Q: What does vdW-DF2 give for TaTiNb₅Pd (#71)?
A: The density of states N(E) averaged over approximately E_F ± 0.2 eV is 1.283 states/eV per atom.

Task: estimate the PET-OMat-S (machine-learned potential) result for Nb₄W₅ (#12).
Answer: bulk modulus K 233 GPa

Q: What does DFT-PBEsol give for Li₂MgI₄ (#65)?
A: The average electron effective mass is 0.42 m_e.

Q: What does DFT (LDA) give for Sc₃HfN₄ (#65)?
A: The density of states N(E) averaged over approximately E_F ± 0.2 eV is 0.145 states/eV per atom.

Q: What does MACE-MPA-0 (machine-learned potential) give for MgHf₂Pt₄Zn (#166) (remark: without LO-TO splitting)?
A: The highest-frequency Γ mode without LO–TO splitting is 280 1/cm.

Task: estimate the SOGGA11 result for Ta₂NiPt (#25) (under 2 GPa).
Answer: density of states N(E) averaged over approximately E_F ± 0.2 eV 0.997 states/eV per atom and average Fermi velocity 3.107 10⁵ m/s

Q: What does DFT-HSE06 give for AgZn₂GaSe₄ (#121)?
A: The calculated smallest valence-to-conduction band gap at the same k-point is 1.840 eV.

Task: estimate the DFT-r2SCAN result for InGaAl₈As₄Bi₆ (#6).
Answer: calculated VBM–CBM gap 0.00 eV

Task: estimate the DFT (LDA) result for GeSc₂S₂Te₂ (#25) (remark: doubtful: it includes the strain energy of another functional's geometry).
Answer: heat of formation -1.11 eV/atom

Task: estimate the DFT-PBEsol result for SrAg₂SeTe (#156).
Answer: heat of formation -0.78 eV/atom

Q: What does GFN1-xTB (tight binding) give for SnGeSi₈ (#44)?
A: The G_H is 37.96 GPa, the E_Hill is 98.47 GPa, the isotropic Poisson ratio (VRH) is 0.297, the empirical Vickers hardness estimate is 5.733 GPa and the longitudinal wave velocity of the polycrystalline aggregate is 6.621 km/s.

Task: estimate the HSE06+D3 result for C₈H₈N₁₈O₈ (#2) (+2% (001) biaxial strain).
Answer: a 7.756 Å, cell length b 8.123 Å, lattice parameter c 7.786 Å, crystal density 1.808 g cm⁻³, average nearest-neighbour interatomic distance 1.191 Å and shortest O nearest-neighbour distance 1.218 Å
Experimentally, C8H8N18O8 (P-1) has a = 7.539, b = 7.872, c = 7.974 Å (single crystal, 85 K, single-crystal X-ray diffraction, on the paper's own axes).

Q: What does DFT-PBEsol give for InHgO (Cmme)?
A: The crystal density is 9.279 g cm⁻³, the average nearest-neighbour interatomic distance is 2.297 Å, the a is 6.854 Å, the cell length b is 10.29 Å, the lattice parameter c is 3.365 Å and the mean distance d_avg of the 2 nearest atoms from the Hg site is 2.145 Å.

Q: What does DFT-r2SCAN give for Ca₂NbN₃ (#15) (remark: doubtful)?
A: The average electron effective mass is 1.08 m_e.

Task: estimate the DFT-r2SCAN result for Nb6AlGaC2 (Amm2) (+1% biaxial strain in the (010) plane).
Answer: mean atomic volume 15.1 Å³ per atom

Task: estimate the DFT-r2SCAN result for La₄SnAsTe₂ (#10).
Answer: mean distance d_avg of the 6 nearest atoms from the Sn site 3.182 Å

Task: estimate the LAK result for Mg₄ZnS₅ (#160) (-0.75% uniaxial strain parallel to [112̄0]).
Answer: calculated smallest valence-to-conduction band gap at the same k-point 3.688 eV

Task: estimate the DFT-r2SCAN result for MgZrO₃ (#99).
Answer: crystal density 3.842 g cm⁻³, average nearest-neighbour interatomic distance 2.010 Å, a 3.929 Å, lattice parameter c 4.577 Å and mean distance d_avg of the 5 nearest atoms from the Zr site 2.034 Å

Q: What does DFT-PBEsol give for Pd₄Au₅ (#12) (remark: doubtful)?
A: The optical constant n at 589 nm is 2.126.

Task: estimate the DFT-r2SCAN result for HgZn4S2Te3 (R3m) (-0.5% biaxial strain in the (0001) plane).
Answer: ΔE vs. the undeformed cell 0.448 meV atom⁻¹ and avg. in-plane stress (+ = tension) -0.512 GPa

Q: What does rVV10 give for C₁₈H₈N₄O₂ (#12) (under 1 GPa)?
A: The mean atomic volume is 9.1 Å³ per atom.
Experimentally, C18H8N4O2 (C2/m) at ambient pressure has a volume of 10.04 Å³/atom (296 K, diffraction).

Q: What does DFT-HSE06 give for ZnTe (#181) (under 2 GPa)?
A: The mean atomic volume is 25.2 Å³ per atom.
Experimentally, ZnTe (F-43m) at ambient pressure has a volume of 28.08 Å³/atom (diffraction).

Task: estimate the DFT-HSE06 result for Co₂B (#140) (+1.2% (001) biaxial strain).
Answer: net magnetic moment μ 1.03 Bohr magnetons per atom
When unstrained Co2B (I4/mcm) is measured, the saturation moment per atom is 0.507 μB (printed per 3d atom).

Task: estimate the HSE06+D3 result for C₂₀H₁₀N₂ (#2) (under 6 GPa) (remark: doubtful: the cell isn't fully relaxed).
Answer: calculated VBM–CBM gap 1.15 eV